DFT (PBEsol) gives LiYCu4 in #216 a unit-cell edge length a of 7.047 Å.

DFT (r2SCAN) gives a silver-for-platinum substitution (next to 2 Ge, 4 Pt and 4 Si) in Pt4GeSi3 in #11 (6.25% Ag doping) a unit-cell edge length a of 8.277 Å, a lattice parameter b of 3.634 Å, a lattice parameter c of 8.292 Å, a mean dopant-site bond length (CN = 10) of 2.746 Å and a change in cell volume per atom of 0.749 %.

DFT (PBEsol) predicts that a calcium-for-potassium substitution in K2MgH4 in #139 (+3.6% (001) epitaxial strain, dopant fraction 1/18) has a unit-cell edge length a of 4.135 Å, a lattice parameter c of 13.14 Å, a mean dopant-site bond length (CN = 9) of 2.523 Å and a change in cell volume per atom of -0.242 %.

DFT (PBEsol) gives an iron-for-vanadium substitution (site 2 of 2) in TaVP2 in #5 (16.7% Fe doping) a unit-cell edge length a of 4.576 Å, a lattice parameter b of 10.97 Å, a lattice parameter c of 7.172 Å, a mean dopant-site bond length (CN = 6) of 2.407 Å and a change in cell volume per atom of -0.416 %.

rev-vdW-DF2 gives SnSe in I4/mmm (under +0.75% of biaxial strain in the (001) plane) a unit-cell edge length a of 4.293 Å and a lattice parameter c of 6.020 Å.

Measurements on BiI3 (R-3) find a = 7.498, c = 20.68 Å (BiI3 type, rhombohedral, hexagonal axes) and a density of 5.778 g/cm³ (293 K). PBE+D3(BJ) gives rhombohedral BiI3 a unit-cell edge length a of 7.525 Å, a lattice parameter c of 20.64 Å, a ρ of 5.806 g/cc, an average distance from each atom to its closest neighbor of 3.089 Å and a mean spacing of neighbouring layers of 6.878 Å.

DFT (r2SCAN) predicts that B4 MgO has a unit-cell edge length a of 3.289 Å and a lattice parameter c of 5.034 Å.

DFT (r2SCAN) gives YSc2N3 in #15 a unit-cell edge length a of 5.695 Å, a lattice parameter b of 9.874 Å, a lattice parameter c of 5.682 Å and a cell angle beta (conventional cell) of 109.3 degrees.

As measured, AlAs (zincblende, F-43m) has a density of 3.76 g/cm³ (calculated from lattice parameter). DFT (PBE) predicts that wurtzite AlAs has a unit-cell edge length a of 4.042 Å, a lattice parameter c of 6.642 Å, a ρ of 3.602 g/cc, an average distance from each atom to its closest neighbor of 2.478 Å and an average distance from As to its 4 nearest neighbors of 2.480 Å.

DFT (PBEsol) gives CoCu in #187 a unit-cell edge length a of 2.453 Å, a lattice parameter c of 4.169 Å, a ρ of 9.361 g/cc, an average distance from each atom to its closest neighbor of 2.453 Å and a minimum nearest-neighbour distance of 2.453 Å.

DFT (PBEsol) predicts that TaNb3P4 in #5 has a unit-cell edge length a of 4.690 Å, a lattice parameter b of 11.29 Å and a lattice parameter c of 4.690 Å.

DFT (PBEsol) gives a copper-for-iron substitution (site 3 of 4) in Fe7Co4Ni3 in #123 (14.3% Cu doping) a unit-cell edge length a of 2.844 Å, a lattice parameter c of 19.02 Å, a mean dopant-site bond length (CN = 14) of 2.590 Å and a change in cell volume per atom of -0.076 %.

DFT (PBEsol) gives TiTaO4 in Cmmm a unit-cell edge length a of 6.619 Å, a lattice parameter b of 6.748 Å, a lattice parameter c of 2.984 Å, a ρ of 7.298 g/cc, an average distance from each atom to its closest neighbor of 1.997 Å and a minimum nearest-neighbour distance of 1.988 Å.

Experiment gives Hg2GeO4 (Fddd) a = 6.603, b = 10.596, c = 11.485 Å (on the paper's own axes). PBE+D3(BJ) predicts that Hg2GeO4 in #70 has a unit-cell edge length a of 6.667 Å, a lattice parameter b of 10.81 Å, a lattice parameter c of 11.68 Å, a ρ of 8.488 g/cc, an average distance from each atom to its closest neighbor of 1.875 Å and a mean spacing of neighbouring layers of 2.701 Å.

DFT (r2SCAN) gives AlNbO4 in #119 a unit-cell edge length a of 3.803 Å, a lattice parameter c of 9.462 Å, a ρ of 4.462 g/cc, an average distance from each atom to its closest neighbor of 1.924 Å and an average distance from Al to its 6 nearest neighbors of 1.926 Å.

rev-vdW-DF2 predicts that Na2ReI6 in #148 has a unit-cell edge length a of 7.582 Å, a lattice parameter c of 19.36 Å, a ρ of 5.136 g/cc, an average distance from each atom to its closest neighbor of 2.839 Å and a mean spacing of neighbouring layers of 6.453 Å.